Within DFT (PBEsol), a (100)-oriented surface of Co₈Pt₃ (#12) (thickness t = 3.9 Å) is found to have a total magnetic moment per atom of 1.49 μ_B/atom. Within MS-PBEl, a Ru_{Rh} center in RhAuSn₂ (#164) (on 1 of 9 sublattice sites) (remark: doubtful: it includes the strain energy of another functional's geometry) is found to have an energy of substitution of 1.04 eV. ordered HgSe₀.₂Te₀.₈ (#82) was studied in PET-MAD-S 1.6 (machine-learned potential), where its ΔE_f equals -0.22 eV atom⁻¹. Within optB88-vdW, a Sb_{S} center (next to 5 Cd and 1 Sn) in Cd₃SnS₄ (#123) (on 1 of 16 sublattice sites) is found to have a DOS near E_F (about ±0.4 eV) of 0.144 states/eV per atom. Fe₁₀Si (#12) was studied in DFT (PBEsol), where its DOS near E_F (about ±0.4 eV) equals 0.901 states/eV per atom, its spin polarisation of the electronic states near the Fermi level equals 24.96 %, its Hill-averaged shear modulus G_H equals 103.5 GPa, its aggregate Young's modulus Y (VRH) equals 268.4 GPa, its largest local spin magnetic moment μ_spin equals 2.219 μB and its Hill-averaged Poisson ratio equals 0.297. A (101)-oriented surface of PtPd₂Al (#140) (thickness t = 4.4 Å) was studied in DFT (PBEsol), where its surface energy per unit area equals 1.81 J/m². Experiment gives NiWO4 (P2/c) a band gap of 3.0 eV (monoclinic wolframite, powder, 300 K, optical absorption). nickel tungstate (#13) was studied in vdW-DF (remark: not the ground state), where its calculated energy band gap equals 0.74 eV. A (100)-oriented surface of CaMg₂Cu₄ (#140) (thickness t = 7.7 Å) was studied in SevenNet-0 (machine-learned potential), where its surface energy per unit area equals 0.80 J/m². As measured, undoped ZnSnO3 (R-3) has an optical gap of 3.7 eV (at an unstated temperature, by optical absorption). Cd substituting for Sn in ilmenite-type ZnSnO3 (R-3) (12.5% Cd) was studied in HSE06 hybrid DFT, where its calculated largest energy gap near the Fermi level equals 1.950 eV, its calculated E_gap (HOMO-LUMO) equals 1.224 eV, its net spin magnetic moment per cell equals 2 μB and its largest local spin magnetic moment μ_spin equals 0.304 μB. CuNi2TeO6 (R3) was studied in r2SCAN+rVV10 (remark: doubtful: the cells may differ in a second way, such as a distortion that only some of them made, so their differences needn't come from the stated change), where its DOS near E_F (about ±0.4 eV) equals 0.300 states/eV per atom. A (101̄0)-oriented surface of YPt₂Ga (#194) (thickness t = 11.3 Å) was studied in r2SCAN meta-GGA, where its DOS near E_F (about ±0.2 eV) equals 0.464 states/eV per atom. A (110)-oriented surface of WTiO₄ (#109) (thickness t = 4.7 Å) was studied in HSE06 hybrid DFT, where its DOS near E_F (about ±0.2 eV) equals 0.259 states/eV per atom. Within DFT (PBEsol), MgCu₃Zn₂ (#194) is found to have a frequency of the lowest Γ-point optical mode (negative values denote imaginary frequencies) of 54.36 cm^-1. A thin film exposing the (112̄0) face of RbCrVCl₆ (about 9 Å thick, with iodine in place of the outermost chlorine) was studied in HSE06 hybrid DFT, where its total magnetic moment per atom equals 0.67 μ_B/atom. A Cl_{S} center in a sheet of YSI (on 1 of 12 sublattice sites) was studied in DFT (PBEsol) (remark: doubtful), where its WF equals 4.00 eV. Within DFT (PBEsol), Sc3AgIn2 (P-3m1) is found to have a ΔE_f of -0.44 eV atom⁻¹. Within DFT (PBEsol), a (111)-oriented surface of MgGa₃ (#221) (thickness t = 11.9 Å) is found to have a DOS near E_F (about ±0.2 eV) of 0.369 states/eV per atom. CsCl-type iron monosilicide was studied in SCAN, where its DOS near E_F (about ±0.4 eV) equals 0.420 states/eV per atom. Within r2SCAN+SOC, I substituting for Te (site 1 of 3) in Zr5Te6 (P-3m1) (1 in 18) is found to have a DOS near E_F (about ±0.4 eV) of 0.576 states/eV per atom. La₂RuCo₃ (#194) was studied in PBEsol+DMFT, where its calculated energy band gap equals 0.00 eV. AlGeTe₃ (#36) was studied in vdW-DF2, where its DOS near E_F (about ±0.2 eV) equals 0.505 states/eV per atom. An As_{Se} center (site 2 of 3) in Cd₆S₂Se₃Te (#8) (on 1 of 9 sublattice sites) was studied in PET-OMat-S (machine-learned potential), where its energy of substitution equals 1.58 eV. A Pb_{In} center (site 3 of 7) in In₇N₃P₃As (#8) (on 1 of 14 sublattice sites) was studied in optB88-vdW (remark: doubtful: it includes the strain energy of another functional's geometry), where its energy of substitution equals 1.39 eV. Within rev-vdW-DF2, Ti₂ZnSn (#139) (remark: doubtful: it includes the strain energy of another functional's geometry) is found to have a ΔE_f of -0.25 eV atom⁻¹. Within DFT (PBEsol), a neutral v_{P} center in La₃P₂S (#164) (54 atoms/cell) is found to have a DOS near E_F (about ±0.4 eV) of 0.391 states/eV per atom. Within r2SCAN meta-GGA, Zn substituting for Mn (8-fold site) in Mn3Al4 (I4/mmm) (1 in 15) is found to have a largest local spin magnetic moment μ_spin of 3.511 μB. A thin film exposing the (101) face of RhAuIn₄ (slab thickness ca. 7 Å, Miller indices {111} in the underlying cubic lattice, Tl substitution at the outermost In positions) was studied in DFT (PBEsol), where its WF equals 4.02 eV. Within DFT-LDA, a (001) film of Pd2Te (about 12 Å thick, with Ni for the outermost Pd) is found to have a DOS near E_F (about ±0.2 eV) of 0.701 states/eV per atom. Within DFT (PBEsol), a neutral Mg_{Co} center in MgRuCo₂C (#123) (30 atoms/cell) is found to have a DOS near E_F (about ±0.4 eV) of 0.900 states/eV per atom, a spin polarisation of the electronic states near the Fermi level of -32.35 %, a net spin magnetic moment per cell of 7.798 μB and a largest local spin magnetic moment μ_spin of 0.904 μB. Within HISS, W substituting for Mo in Nb4MoSi3 (C2/c) (1 in 4) is found to have a DOS near E_F (about ±0.4 eV) of 0.436 states/eV per atom. Within r2SCAN+SOC, a neutral v_{Ge} center in CaZnGe (#194) (vs. pure elements, 24 atoms/cell) is found to have an E_form of 2.56 eV. NaAg2Cl3 (I4/mmm) was studied in HSE06 hybrid DFT, where its lattice constant a equals 3.974 angstrom, its unit-cell parameter c equals 16.84 angstrom, its theoretical density equals 4.310 g/cc, its average nearest-neighbour interatomic distance equals 2.798 angstrom and its shortest interatomic distance equals 2.795 angstrom.